DFT results

As measured, MgGa2 (P63/mmc) has a volume of 19.01 Å³/atom (diffraction). When MgGa₂ intermetallic (Cmcm) is calculated with DFT (r2SCAN), the atomic volume is 18.2 Å³/atom. We ran DFT (r2SCAN) on Zn2AlTaN4 (I-4) and found that its atomic volume is 12.0 Å³/atom. We ran DFT (PBEsol) on Ga3 P2 Si5 (Pmma) and found that its atomic volume is 20.4 Å³/atom. We ran r2SCAN+D4 on Cu3I2Cl (Imm2) and found that its atomic volume is 24.1 Å³/atom. We ran DFT (r2SCAN) on Li₂Cd₂In intermetallic (P4/mbm) and found that its atomic volume is 19.9 Å³/atom. We ran DFT (r2SCAN) on paolovite (Pd₂Sn) and found that its atomic volume is 16.8 Å³/atom. When ScZrP (Pnma) is calculated with DFT (r2SCAN), the atomic volume is 19.3 Å³/atom. We ran DFT (r2SCAN) on NaMgHg₂ intermetallic (Fm3̄m) and found that its atomic volume is 22.1 Å³/atom. When Mg2Zn2Si5P7 (P2) is calculated with DFT (r2SCAN), the atomic volume is 20.2 Å³/atom. We ran r2SCAN+rVV10 on Li2AgB2 (R-3m) and found that its atomic volume is 11.6 Å³/atom. We ran DFT (r2SCAN) on Pt₂B (platinum boride) (Pnnm) and found that its atomic volume is 13.1 Å³/atom. In the lab, B2 S4 Sr1 (R-3) shows a volume of 21.93 Å³/atom (diffraction). We ran DFT (r2SCAN) on B2 S4 Sr1 (R3c) and found that its atomic volume is 22.3 Å³/atom. As measured, BiSBr (Pnma) has a volume of 26.00 Å³/atom (diffraction). When bismuth sulfide bromide (P3m1) is calculated with r2SCAN+rVV10, the atomic volume is 29.8 Å³/atom. When Mg2Hg2Al (P3) (no spin) is calculated with DFT (r2SCAN), the atomic volume is 20.1 Å³/atom. When Ag2Mo2O7 (P-1) is measured, the volume is 13.36 Å³/atom (diffraction). We ran DFT (r2SCAN) on triclinic silver dimolybdate and found that its atomic volume is 13.3 Å³/atom. When ordered BiIn₀.₅Al₀.₅Se₃ (R3m) is calculated with optB86b-vdW, the atomic volume is 26.3 Å³/atom.